1. Sr2IrAuIn4 [Amm2], neutral In vacancy (12-fold site), 32-atom cell: DFT-PBEsol D(E) averaged from about 0.4 eV below to about 0.4 eV above E_F 0.505 states/eV per atom
2. SrPd2S4 [P21/m], neutral Sr vacancy, 28-atom cell: DFT-r2SCAN average outward displacement of the defect's nearest neighbors 0.038 Å, largest displacement magnitude among host-lattice atoms 0.215 Å
3. In3Y2LaTe6 [C2/m], Bi_Te (site 2 of 2), on 1 of 18 sublattice sites: DFT-PBEsol ΔE_sub 1.37 eV
4. ScLa3Sr3Se8 [R-3m], neutral v_La, relative to the pure elements, supercell of 30 atoms: DFT-r2SCAN formation enthalpy 2.76 eV
5. CuAg2Au5(100) [I4/mmm], film thickness 6.0 Å: DFT-PBEsol WF 4.93 eV
6. SnCa2Se4 [Pbam]: DFT-HSE06 calculated smallest direct gap 1.004 eV
7. Si2CN4 [Aea2], Ir_Si, on 1 of 8 sublattice sites: DFT (LDA) cell spin magnetic moment 1 Bohr magnetons, largest atomic spin magnetic moment 0.445 Bohr magnetons
8. ZnRu2Cr [P4/mmm]: DFT-HSE06 calculated band-gap energy 0.00 eV
9. cinnabar CdTe: DFT-HSE06 calculated largest eigenvalue gap in the neighborhood of the Fermi level 0.996 eV, calculated HOMO-LUMO gap 0.996 eV; vs expt.: CdTe (F-43m): band gap 1.44 eV
10. Al2VTi [P4/mmm], Hf_Ti, on 1 of 9 sublattice sites: DFT-PBEsol D(E) averaged from about 0.4 eV below to about 0.4 eV above E_F 0.774 states/eV per atom
11. Al5P2As3 [C2]: DFT-r2SCAN a 12.51 Å, b 5.597 Å, cell parameter along the c axis 8.847 Å, interaxial angle β in the conventional cell 135.0 °
12. CdPb2Se3(10-10) [P-3m1], film thickness 3.6 Å: HSE12 electron affinity χ 3.56 eV